Ru(0001) (clean surface), HfCl4 adsorbed on a full inhibitor layer of 1,2,4-triazole (bound by triazole → C2H3N3*; 3.8 per nm²), less one molecule per cell,, 1.57 nm² periodic slab, gas held at 10 Pa by transition-state theory on rev-vdW-DF2//r2SCAN+rVV10 (remark: not checked against measurements; with estimated vibrations) → log10 of the fractional coverage of physisorbed or chemisorbed intact molecules in equilibrium with the gas at 250 °C, not counting reactions 0.0
rutile TiO2 with 1 Zn for Ti and 2 interstitial H in 8 formula units, lowest arrangement found, stress-free, space group Cm, the ideal rutile cell's axes a ≤ b, single domain at 0 K and fixed strain by DFT-LDA (remark: the same calculation in r2SCAN+rVV10 missed its lab check; undoped rutile TiO2 comes out much too soft) → average static permittivity ⟨εs⟩ 59.2, static dielectric constant along a 47.1, static εr along b 47.7, c-axis static κ 82.9
am-InGaZnO4, In atom (bonded to 5 O; 3.49 Å from the defect) at interstitial H (charge -1; as H on metal; nearest metals Zn at 1.7 Å, Zn at 1.7 Å, Ga at 2.8 Å, Zn at 3.4 Å and Ga at 3.5 Å) by DFT (r2SCAN) (remark: not checked against measurements; a learned potential made the glass; usually not the lowest form at this charge; includes a lasting rearrangement of the glass; without the cell's charged background, about 0.2 eV higher per unit of positive charge; with the core hole its sign may differ) → initial-state indium 1s core-electron binding energy minus its mean value in the film without defects -0.30 eV, initial-state indium 1s core-electron binding energy minus that of the same atom without the defect 0.05 eV
diamond (C), Fe interstitial defect (Fe_{i}) by r2SCAN with HSE06 band edges (remark: a lower state may be missing) → lower limit of the stable charge states -2 e
monoclinic HfO2 in P21/c, B on Hf's site, charge -1, B relaxed off the site, like an interstitial beside a vacancy, no free-carrier scattering, 1e20 defects/cm³, averaged over directions by HSE06 (partly with r2SCAN force constants) + T-matrix and Boltzmann transport (remark: the same calculation in r2SCAN missed its lab check on dopants that give free carriers; the defect's scattering is probably a little low; the host's anharmonic force constants fit less well than usual) → LTC at 300 K with the defect modelled solely by changes in interatomic force constants 9.36 W/mK
Si(001)-(2×1)-H surface, one C atom located just below the surface reaction site, reaction H* + H* → H2(g) (recombinative desorption) at the two atoms of one dimer (Si-H and Si-H), A = 2.36 nm² per surface cell by r2SCAN+rVV10 → ΔZPE‡ -0.10 eV, ZPE correction to the reaction energy, with separated products as the final state -0.17 eV
Cd at the (11-21)[1-100] symmetric tilt grain boundary in hcp Ti, one solute atom per 0.74 nm² by RPBE (remark: the same calculation in r2SCAN missed its lab check) → lowest segregation energy, referenced to a substitutional site in bulk Ti (negative values favour segregation) -0.20 eV
amorphous SiO2 film surface with an areal OH density of 4.1/nm², bis(ethylcyclopentadienyl)ruthenium adsorbed on a full inhibitor layer of pivalic acid (bound by tBuCOOH + OH* → C5H9O2* + H2O; 2.8 per nm²), A = 1.45 nm² per cell by transition-state theory on r2SCAN+rVV10 (remark: not checked against measurements; one patch of a glass that a learned potential made; the slab has a lower form; with estimated vibrations) → Arrhenius parameter Ea of molecular desorption at 250 °C 0.55 eV, log₁₀ of the Arrhenius prefactor for desorption of the intact molecule, in s⁻¹, at 250 °C 18.2, base-10 logarithm of the rate constant for desorption of the intact molecule in s⁻¹ at 150 °C 11.7, base-10 logarithm of the rate constant for desorption of the intact molecule in s⁻¹ at 250 °C 12.9
cyclo[CCCH2CH2CCH(O)CH2CH2] adsorbed on Ir(211) by rev-vdW-DF2 (remark: this method missed its lab check) → formation energy E_f with respect to gaseous H2O, CH4 and H2 6.64 eV
amorphous indium-zinc oxide (1:3 In:Zn), Zn atom (bonded to 4 O at 1.91 to 2.08 Å), non-defective cell, melt-quench realization 3 by HSE06 on r2SCAN geometries (remark: such values missed their lab check; a learned potential made the glass) → QCC C_Q for Zn-67 21.7 MHz
IrF6 in Pnma, No. 62 by rev-vdW-DF2 (remark: open d shells are described poorly without a U) → cell volume per atom 14.8 Å³ per atom; vs experiment: volume = 14.22 Å³/atom (diffraction)
Si(110) covered with hydrogen except at the reacting site, band of the bend of SiH bonded to three Si (6 modes per cell) at the reacting site after the step SiH2Cl2(g) → SiHCl2* + H* (at two bonded surface atoms (bare Si and bare Si)), in-plane cell area of 1.3 nm² by r2SCAN+rVV10 (remark: the product may have lower forms) → harmonic vibrational frequency (intensity-weighted average) 633 cm⁻¹, harmonic band position after H → D exchange 481 cm⁻¹
amorphous In-Ga-Zn-O (In:Ga:Zn = 2:2:1), In atom (bonded to 5 O at 2.05 to 2.31 Å), non-defective cell, melt-quench realization 5 by LAK on r2SCAN geometries (remark: such values missed their lab check, which had only other elements; a learned potential made the glass) → ¹¹⁵In quadrupolar coupling constant C_Q -329 MHz
IrAl in Pm-3m, No. 221, free-standing (110) nanofilm (thickness 1.06 nm), 5 atomic planes, ordered array of 7.9 F adatoms per nm² on the upper surface, at 300 K, current flow in the [1-10] direction by PBEsol on rescaled r2SCAN geometries (remark: not checked against measurements) → conductance per unit width in the ballistic limit (Fermi energy shifted by -0.2 eV) 5.42 G₀/nm, conductance per unit width in the ballistic limit (Fermi energy shifted by -0.1 eV) 5.17 G₀/nm, conductance per unit width in the ballistic limit (Fermi energy shifted by +0.1 eV) 4.72 G₀/nm, conductance per unit width in the ballistic limit (Fermi energy shifted by +0.2 eV) 4.19 G₀/nm
thin melt-quenched Ta film on CsCl-structured RhAl(110), film areal density 26×10¹⁴ cm⁻², averaged over 2 structural models, A = 100 Å² by PBEsol + Boltzmann transport (remark: the same calculation in r2SCAN missed its lab check on pure metals; a learned potential made the layer; so thin a layer can crystallize, which makes the result depend on the cell; the samples are probably one ordered structure; a wider cell would probably scatter more) → degree of diffuse electron scattering, 1 - p (0 when purely specular) 0.482, direction-averaged (ρ − ρ_bulk)·d per surface of a thick film 13.35 μΩ cm nm, thickness-normalised excess resistivity Δρ·d for one surface of a thick film, current in the [001] direction 15.69 μΩ cm nm, thickness-normalised excess resistivity Δρ·d for one surface of a thick film, current in the [1-10] direction 10.96 μΩ cm nm
gas-phase dissociative ionization e⁻ + Et2S2 → CH3CH2S⁺ (rearranged) + CH3CH2S + 2 e⁻, parent molecule: diethyl disulfide by ωB97M-V//ωB97X-D3(BJ) (remark: not checked against measurements) → thermochemical threshold at 0 K 9.91 eV
reaction Rh(cod)(Cp)* → Rh(cyclo[CCHCHCHCH])(cod)* + H* on Rh(111) precovered with 5.7 NH per nm², 1.57 nm² cell, cod: 1,5-cyclooctadiene by r2SCAN+rVV10//rev-vdW-DF2 (remark: the same calculation in rev-vdW-DF2 missed its lab check on clean surfaces' barriers; the slab's lower magnetic state isn't used) → forward barrier Ea,fwd, referenced to the adsorbed reactant 0.75 eV
GaAs, Sn on the Ga site (Sn_{Ga}), q = +1 by DFT (r2SCAN) → off-center displacement of Sn 0.00 Å
a Si dangling bond (backed by one Ge, one O and one Si) with Sb in place of the Si near the interface of HfO2/SiO2 on Si0.75Ge0.25(001) strained to Si, 0.6 Å into the Si0.75Ge0.25 from interface 1, the upper (001) face of Si0.75Ge0.25 against SiO2 by HISS (remark: one site in one model; shallow levels aren't counted) → stable charge from the valence band maximum to the conduction band minimum of Si0.75Ge0.25 0.00 e
HBr on NH2/NH-covered amorphous Si3N4 (4.3 and 4.3 per nm², respectively), associative (non-dissociative) adsorption at 0.86 nm⁻² by r2SCAN+rVV10 (remark: one small patch, and a learned potential made the glass; the surface is metastable, as it has a lower form; at best metastable, as a reacted form is lower in r2SCAN+rVV10) → Bader net charge on the adsorbed molecule or its fragments -0.02 e, vacuum energy level shift on adsorption 0.06 eV
reaction BrCN(g) + e⁻ → CN(g) + Br⁻(g), parent molecule: cyanogen bromide by PBE0-D3(BJ)//ωB97X-D3(BJ) (remark: not checked against measurements) → thermochemical threshold at 0 K 0.71 eV
Si4O5N2 in non-crystalline form, one H2O molecule by PBE0-D3(BJ) on r2SCAN+rVV10 geometries (remark: not checked against measurements; a learned potential made the glass; for the intact gas, which may also react with the glass) → E_sol (most stable site, vs. free gas, < 0 if bound, median of 5 cells) -0.59 eV
w-CoO(0001) with a bridging OH density of 5.7 × 10¹⁴ cm⁻² (Co native oxide model), reaction Ru(dmbd)(CO)3 → C9H9O3Ru* + H* (by C-H scission; Ru(dmbd)(CO)3 = tricarbonyl(2,3-dimethylbutadiene)ruthenium), A = 1.40 nm² per cell by optB88-vdW//r2SCAN+rVV10 (remark: r2SCAN+rVV10 missed its lab check on barriers; a lower path may exist; this method nearly closes the oxide's gap) → ETS − EIS, with the adsorbed state as initial state (IS) 1.03 eV, ΔETS (vs. separated reactants) 0.27 eV
the reaction SiF2I* → SiF2* + I* on Si/Ti-terminated C54-TiSi2(131) (axes a < b < c) by rev-vdW-DF2 → silicon-iodine distance in the activated complex (bond being broken) 3.27 Å, imaginary frequency of the transition state (magnitude, rigid slab) 57 cm⁻¹, transition-state net Bader charge of the adsorbate -0.83 e, zero-point energy contribution to the forward activation barrier -0.01 eV
(001)-oriented polar orthorhombic Hf0.5Zr0.5O2 (space group Pca2_1) between short-circuited (110)-oriented tungsten electrodes, 8 cation planes thick, ordered alloy, bcc W strained to fit the film, abrupt single-domain model, polarization counted from cubic fluorite, with Ta in place of all the outermost cations and 1/2 O added for each outermost cation at its top interface, polarized away from the top interface by PBEsol on r2SCAN+rVV10 geometries (remark: not checked against measurements) → change in conduction band offset at the top electrode relative to the stoichiometric interface 0.30 eV
isolated neutral I–Pt diatomic system, screened-to-unscreened ratio of the internuclear potential, for the lowest state found by scalar-relativistic r2SCAN (remark: not checked against measurements) → φ(r = 0.4 Å) 0.0592, φ(r = 0.45 Å) 0.0464, φ(r = 0.5 Å) 0.0372, φ(r = 0.6 Å) 0.0250, φ(r = 0.7 Å) 0.0168, φ(r = 0.8 Å) 0.0115
Mo((CH3)3CN)2(N(CH3)2)2 adsorbed on Mo(110) precovered with 3.4 N(CH3)2 per nm², 1.75 nm² cell by r2SCAN+rVV10//rev-vdW-DF2 (remark: the same calculation in rev-vdW-DF2 missed its lab check on clean surfaces) → chemisorption or physisorption energy (negative if bound) -0.69 eV
amorphous In-Ga-Zn-O (In:Ga:Zn = 1:1:4), Zn atom (bonded to 4 O; 3.42 Å from the defect) at an O vacancy holding one H (charge +1; as H on metal; the missing O was bonded to 1 In, 1 Ga and 2 Zn; nearest metals Ga at 1.9 Å, Zn at 2.0 Å, In at 2.5 Å, Zn at 2.6 Å and Zn at 3.3 Å) by HSE06 on r2SCAN geometries (remark: such values missed their lab check; a learned potential made the glass) → QCC C_Q for Zn-67 -20.8 MHz
Pca2₁ HfO2 with 6.25% Ti on the cation sites, Hf30Ti2O64 SQS (one configuration), (001) film, in-plane strain -2% biaxial, single domain, long axis labelled 1, polarization axis labelled 3 with its sense taken from the fluorite parent by DFT (r2SCAN) (remark: not checked against measurements) → out-of-plane d33,f of a substrate-clamped film -1.47 pm/V
the aqueous cleavage of the Ti-O bond of TiF3-OTi(OH)3 (a cluster model of TiO2) by HF, 3 further explicit waters, etchant at 1 mol/L, a path on which the metal first binds the new group by r2SCAN-D4/SMD//B3LYP-D4 (remark: this method missed its lab check; includes the metal's uptake of water; the metal may hold too few waters; forms with a further bridge, which can be much lower, were left out) → relative Gibbs energy of the pre-reactive complex (25 °C, separated reactants as zero) -23.6 kJ/mol, Gibbs energy change at 25 °C on going from the separated reactants to transition state 1 (Ti-F formation accompanied by 2 H transfers) -0.4 kJ/mol, relative free energy of the pre-cleavage intermediate carrying a new non-aqua ligand on the metal (25 °C, sum of isolated reactants set to zero) -61.4 kJ/mol, relative Gibbs energy of the post-reaction complex (25 °C, separated reactants as zero) -47.4 kJ/mol
Zr(NEtMe)4 adsorbed on bare TiN(100), associative (non-dissociative) adsorption at 0.56 nm⁻² by vdW-DF2 → minimum Zr-N distance between adsorbate Zr and surface N 2.41 Å
Hf(NMe2)4 adsorbed on bare monoclinic ZrO2(-111), associative (non-dissociative) adsorption at 0.75 nm⁻² by r2SCAN+rVV10 → Bader net charge on the adsorbed molecule or its fragments 0.10 e, vacuum energy level shift on adsorption -0.44 eV